Mn5B2Si (I4/mcm): theory against experiment

Lattice constant a
- calculated, DFT (PBEsol): 5.499 Å
- calculated, DFT (PBE): 5.558 Å
- calculated, DFT (r2SCAN): 5.584 Å
- expt.: 5.61 Å (powder)

Net moment
- calculated, WC: 0.959 μB/atom
- calculated, r2SCAN+rVV10: 1.202 μB/atom
- calculated, vdW-DF: 1.022 μB/atom
- calculated, DFT (r2SCAN): 1.21 μB/atom
- calculated, LAK: 1.261 μB/atom
- calculated, SCAN+rVV10: 1.154 μB/atom
- calculated, DFT (PBE): 0.955 μB/atom
- calculated, DFT (PBEsol): 0.812 μB/atom
- expt.: 0.7664 μB (saturation moment per atom, polycrystal, 5 K, SQUID magnetometry)
- expt.: 0.7662 μB (saturation moment per atom, polycrystal, 5 K, SQUID magnetometry)

Band gap
- calculated, PBEsol+DMFT: 0.00 eV
- calculated, DFT (PBEsol): 0.00 eV
- calculated, DFT (r2SCAN): 0.00 eV
- calculated, vdW-DF: 0.00 eV
- calculated, SCAN+rVV10: 0.00 eV
- calculated, r2SCAN+rVV10: 0.00 eV
- calculated, WC: 0.00 eV
- calculated, DFT (PBE): 0.00 eV
- calculated, LAK: 0.00 eV
- expt.: 0 eV (metallic, no gap)

Lattice constant c
- calculated, DFT (PBE): 10.28 Å
- calculated, DFT (r2SCAN): 10.41 Å
- calculated, DFT (PBEsol): 10.13 Å
- expt.: 10.44 Å (powder)